PET-OMat-S (machine-learned potential) run on orthorhombic Co₂Mn [Fmmm] finished: formation energy = 0.09 eV per atom
BEEF-vdW run on orthorhombic RhLaSr [Cmcm] finished: formation energy = -0.49 eV per atom
optB88-vdW run on Au2NiGa [I4/mmm] (remark: doubtful: it includes the strain energy of another functional's geometry) finished: formation energy = 0.02 eV per atom
hybrid DFT (HSE06) run on rock-salt SrO finished: formation energy = -2.80 eV per atom; vs measured: formation enthalpy -592 kJ/mol, or -3.068 eV/atom (298 K, Kubaschewski thermochemical tables)
rev-vdW-DF2 run on Sn2Bi2Te3Se3 [Pm], 1 + 1 superlattice finished: formation energy = -0.28 eV per atom
TPSS run on orthorhombic Nb₃Si [Pmmn] finished: formation energy = -0.24 eV per atom
DFT (PBEsol) run on Ba2RuNbO6 [Fm-3m] finished: formation energy = -2.58 eV per atom
DFT (PBEsol) run on tetragonal NiCoMo₂ [I4/mmm] finished: formation energy = 0.00 eV per atom